(110) AlCuMg₂ surface (P4mm, tetragonal), 6.4 Å thick layer; HSE06 (remark: doubtful); density of states within about 0.2 eV of the Fermi level 0.306 states/eV per atom
Au₂TaZr₂ (I4/mmm, tetragonal); HSE12; density of states within about 0.4 eV of the Fermi level 0.648 states/eV per atom
Zn₄Cr (I4/m, tetragonal); MACE-MPA-0 (machine-learned potential); shear modulus (Hill average) 26.08 GPa; Young's modulus (Hill average) 70.23 GPa; elastic constant C11 103.9 GPa; elastic constant C12 55.05 GPa; elastic constant C13 68.13 GPa; elastic constant C33 95.35 GPa
Rh₂BaGeP, (100)-oriented slab, ≈8 Å thick, Rh → Co substitution at the outermost Rh sites; PBEsol; theoretical band gap 0.00 eV
In2AsSb (P4/nmm); rMS-RPBEl; density of states within about 0.4 eV of the Fermi level 0.379 states/eV per atom
HBiSe2O6 (Cc), sheet, 3 layers; LDA (remark: doubtful); ionization energy 5.83 eV
CdPt₅P (P4/mmm, tetragonal), Ga_Cd center, substituted fraction x = 1/4; HSE06; density of states within about 0.4 eV of the Fermi level 0.261 states/eV per atom
AlGa₅N₃As₃ (P3m1, trigonal), Sn_Ga center (site 5 of 5), substituted fraction x = 1/15; HSE06; density of states within about 0.4 eV of the Fermi level 0.063 states/eV per atom
(110) Ag₄LaBa₃ surface (P4/mmm, tetragonal), 13.9 Å thick layer; r²SCAN; density of states within about 0.2 eV of the Fermi level 0.968 states/eV per atom
AgIn8 (I4/mmm), (100) surface, 14.7 Å film; HSE06; theoretical band gap 0.00 eV
LaRuSi2 (P21/m); PET-MAD-S 1.6 (machine-learned potential); volume 19.1 Å³ per atom
Ba2SrSeO6 (Fm-3m), (110) surface, 5.9 Å film; r²SCAN; surface energy 1.11 J/m²
Mg2Cd3S3Se2 (R3m), (11-20) surface, 4.1 Å film; HSE06; theoretical band gap 3.34 eV
Hf₂As (P4/nmm, tetragonal); r²SCAN (remark: doubtful); reflectance at 589 nm 49.58 %; extinction coefficient at 589 nm 2.788
CdSrH₄F₈ (F222, orthorhombic); SevenNet-l3i5 (machine-learned potential); bulk modulus 54 GPa
Ga₃CuP₂Se₂ (P4̄m2, tetragonal); PBEsol; bulk modulus 78 GPa
TaNbCrFe (P4mm), (110) surface, 8.6 Å film; HSE06 (remark: doubtful); work function 4.56 eV
(010) SnPbCa₂O₆ surface (P2₁/c, monoclinic), 5.8 Å thick layer; SevenNet-0+D3(BJ) (machine-learned potential); surface energy 1.22 J/m²
TmVO4 (I41/amd); PBEsol; volume 12.8 Å³ per atom; vs measured: volume 12.66 Å³/atom (diffraction)
SnMn₂S₄ (Cmmm, orthorhombic); HSE06; theoretical widest gap near the Fermi level 1.461 eV; theoretical gap between filled and empty levels 1.461 eV; largest spin moment on one atom 4.468 μB
(112̄0) AlInPSb surface (P3m1, trigonal), 4.2 Å thick layer; LAK (remark: doubtful: it includes the strain energy of another functional's geometry); surface energy 0.50 J/m²
CuSrGe (P6̄m2, hexagonal); r²SCAN; lattice constant a 4.159 Å; lattice constant c 4.668 Å
PtNb₂, (101)-oriented slab, thickness ≈ 12 Å; PBEsol; work function 4.40 eV
(110) Pd₂LaGeSb surface (P4/nmm, tetragonal), 4.5 Å thick layer; r²SCAN; mean distance to the nearest neighbour 2.666 Å; distance between the film's outermost nuclei 2.992 Å; shortest distance between two atoms 2.526 Å
cubic strontium ferrate(IV), La_Sr center, substituted fraction x = 1/7; r²SCAN; lattice constant a 3.838 Å; mean distance from the doped site to its 12 nearest neighbours 2.675 Å; change in volume per atom 0.787 %
GaInZnSe₃Te (P1, triclinic), neutral Seᵢ center, 35-site supercell; r²SCAN; largest shift of a host atom 0.840 Å
ZnBF₅ (C2/c, monoclinic); revPBE0; theoretical widest gap near the Fermi level 8.690 eV; theoretical gap between filled and empty levels 8.690 eV
AgCuMgGeO₄ (I4̄, tetragonal); r²SCAN; volume 12.7 Å³ per atom
Sn₂V₂SSe₇ (Cm, monoclinic); LDA (remark: doubtful: it includes the strain energy of another functional's geometry); formation energy -0.45 eV per atom
NbSi₄C₅ (P3m1, trigonal), Ta_Nb center, substituted fraction x = 1/7; r²SCAN; substitution energy -0.16 eV
Fe5Si (P-3m1), (10-10) surface, 6.8 Å film; EV93; density of states within about 0.2 eV of the Fermi level 0.802 states/eV per atom; spin polarisation near the Fermi level -32.69 %; largest spin moment on one atom 2.655 μB
Mg2InAl3O8 (C2/m), neutral Al vacancy (4-fold site), 28-atom cell; PBEsol+SOC; net spin moment of the cell 3 μB; largest spin moment on one atom 0.700 μB; largest orbital moment on one atom, in size 0.002 μB